Computed values

formula  space group  case  functional  result  experiment
Ge2SiN4  I-42d  Sb substituting for Ge, 1 in 8  LDA  theoretical widest gap near the Fermi level 1.229 eV; theoretical gap between filled and empty levels 0.000 eV  -
HZO (HfZrO4)  Pc  neutral vacancy on the Hf sublattice, 24-atom cell, chemical potentials of the pure elements  MACE-MPA-0+D3(BJ) (machine-learned potential)  defect formation energy 16.3 eV  -
InAl4Sb5  Imm2  (100) surface, 6.7 Å film  vdW-DF-cx  theoretical band gap 0.2 eV  -
1T-platinum diselenide  P-3m1  (0001) biaxial strain, ε_∥ = -1.5%  PBE+D3(BJ)  lattice constant a 3.715 Å; lattice constant c 4.925 Å  unstrained PtSe2 (1T, P-3m1): a = 3.728, c = 5.081 Å
Al4CoRh2Ru(110) surface  P4mm  8.3 Å thick  PET-OMat-S (machine-learned potential)  surface energy 2.0 J/m²  -
InGaO3  R3c  neutral In-on-Ga antisite, 40-atom cell  GGA-PBEsol  theoretical widest gap near the Fermi level 1.711 eV; theoretical gap between filled and empty levels 1.711 eV  undoped InGaO3 (β-Ga2O3 type, C2/m): band gap = 3.3 eV (approximate)
W2MoSi4Ge2  C2  Al substituting for Si (next to 2 Ge, 3 Mo, 3 Si and 2 W), 1 in 12  GGA-PBE  lattice constant a 4.703 Å; lattice constant b 8.180 Å; lattice constant c 6.683 Å; mean distance from the doped site to its 10 nearest neighbours 2.691 Å; change in volume per atom 0.503 %  -
Mo2S3Se  Pm  -  SevenNet-l3i5+D3(BJ) (machine-learned potential)  volume 18 Å³ per atom  -